Computed values

formula; space group; case; functional; remark; result; lab value
KSc2AgO4; C2/m; ε_[100] = -3%, uniaxial; DFT-LDA; -; theoretical smallest direct gap 2.604 eV; -
Se; Pm-3m; -; DFT-LDA; doubtful; mean Fermi velocity 16.34 10⁵ m/s; -
Cs2LiFeF6; P-3m1; -; PBE+U; without LO-TO splitting; top optical phonon 537 cm⁻¹; -
Ga4N3Cl3; -; free-standing 2D crystal; GGA-PBE; -; mean electron mass 0.32 electron masses; -
lonsdaleite Si; -; -; GGA-PBEsol; -; theoretical band gap 0.29 eV; band gap = 1.2 eV (4-layer polytype, optical transmission)
Cd2Zn4S3Te3; Cm; ε_biax = +3% in the (001) plane; MACE-MPA-0 (machine-learned potential); -; "energy relative to the unstrained cell 9.076 meV/atom; mean in-plane stress, positive in tension 1.787 GPa"; -
Pd3Au3Sn2; Amm2; -; GGA-PBEsol; -; energy of formation -0.29 eV per atom; -
ordered Mg0.5Hg0.5S; R3m; ε_biax = +3% in the (0001) plane; vdW-DF-cx; -; theoretical band gap 0.69 eV; -